* MgCuO₂ [Pmn2₁]: PET-OMat-S (machine-learned potential) (remark: without LO-TO splitting) top optical phonon 547 cm-1
* cubic V₃Si: PBEsol (remark: without LO-TO splitting) top optical phonon 352 cm-1
* MoPt [P4/mmm]: PBEsol (remark: without LO-TO splitting) top optical phonon 189 cm-1
* NbP [I4₁md]: PET-OMAD-S (machine-learned potential) (remark: without LO-TO splitting) top optical phonon 373 cm-1; vs experiment: highest zone-centre phonon 389.2 cm⁻¹ (non-centrosymmetric body-centred tetragonal (NbAs type), single crystal, 300 K, polarized micro-Raman)
* SiC [P3m1], +2.4% biaxial strain in the (10-10) plane, other dimensions held: PBEsol (remark: without LO-TO splitting) top optical phonon 870 cm-1; vs experiment: unstrained SiC (3C (zinc blende), F-43m): highest zone-centre phonon 797.5 cm⁻¹ (292 K, FTIR reflectance)
* RuIrSi₄ [R3̄m]: PET-OMat-S (machine-learned potential) (remark: doubtful: it relaxed to a cell whose proportions differ from the given one's by over 8%; without LO-TO splitting) top optical phonon 347 cm-1
* Mg₂Cd₃HgTe₆ [Cm]: MACE-MPA-0 (machine-learned potential) (remark: without LO-TO splitting) top optical phonon 234 cm-1
* Co₂GaAl₂ [P3m1]: MACE-MPA-0 (machine-learned potential) (remark: without LO-TO splitting) top optical phonon 331 cm-1